Calculated properties

Q: What does LDA give for CdI2-type CoBr2 (remark: without LO-TO splitting)?
A: The highest Γ-point phonon frequency is 212 cm-1.

Task: estimate the PET-OMAD-S+D3(BJ) (machine-learned potential) result for 4H-SiC [P63mc] (-2.4% biaxial strain in the (0001) plane) (remark: without LO-TO splitting).
Answer: highest Γ-point phonon frequency 949 cm-1
In experiments on unstrained SiC (3C (zinc blende), F-43m), the highest zone-centre phonon is 797.5 cm⁻¹ (292 K, FTIR reflectance).

Task: estimate the PBE result for Na2Pt [P63/mmc] (+1.5% biaxial strain in the (10-10) plane) (remark: without LO-TO splitting).
Answer: highest Γ-point phonon frequency 217 cm-1

Task: estimate the PBEsol result for Sn [P6_3/mmc] (remark: without LO-TO splitting).
Answer: highest Γ-point phonon frequency 188 cm-1
Experiment gives Sn (β-Sn, I41/amd) a highest zone-centre phonon of 126.6 cm⁻¹ (Γ5 mode, zero-pressure value of fit to pressure data, Raman spectroscopy).

Task: estimate the LDA result for Sb2Se2Te [R-3m] (remark: without LO-TO splitting).
Answer: highest Γ-point phonon frequency 191 cm-1

Q: What does SevenNet-0 (machine-learned potential) give for Li2TaNbO6 [C2] (remark: without LO-TO splitting)?
A: The highest Γ-point phonon frequency is 732 cm-1.

Q: What does r2SCAN give for zinc blende AlN ((111)-plane biaxial strain: +1%) (remark: without LO-TO splitting)?
A: The highest Γ-point phonon frequency is 656 cm-1.
In the lab, AlN (F-43m) shows a highest zone-centre phonon of 646 cm⁻¹ (film, infrared spectroscopic ellipsometry).

Task: estimate the MACE-MPA-0 (machine-learned potential) result for Ga3Al2N2As3 [R3m] (remark: without LO-TO splitting).
Answer: highest Γ-point phonon frequency 650 cm-1

Q: What does PBEsol give for SnGeS2 [P4/mmm] (remark: without LO-TO splitting)?
A: The highest Γ-point phonon frequency is 176 cm-1.

Task: estimate the revPBE result for a 2D form of Al2SeS (ε_biax = +1% in plane) (remark: without LO-TO splitting).
Answer: highest Γ-point phonon frequency 456 cm-1

Task: estimate the PET-OMat-S (machine-learned potential) result for Ru3Ga2Sb2 [C2/m] (remark: without LO-TO splitting).
Answer: highest Γ-point phonon frequency 239 cm-1

Q: What does PBE give for RhAl2 [P4/mmm] (remark: without LO-TO splitting)?
A: The highest Γ-point phonon frequency is 357 cm-1.

Task: estimate the GFN1-xTB (tight binding) result for InGaN2 [P-4m2] (+1.5% [001] uniaxial strain) (remark: without LO-TO splitting).
Answer: highest Γ-point phonon frequency 437 cm-1

Task: estimate the PBEsol result for TiSn2HfO8 [P-1] (remark: without LO-TO splitting).
Answer: highest Γ-point phonon frequency 764 cm-1

Task: estimate the r2SCAN result for TmCd [Pm-3m] (on the lattice of TmZn) (remark: without LO-TO splitting).
Answer: highest Γ-point phonon frequency 145 cm-1

Q: What does MACE-MPA-0 (machine-learned potential) give for AuGaTe2 [C2/m] (remark: without LO-TO splitting)?
A: The highest Γ-point phonon frequency is 116 cm-1.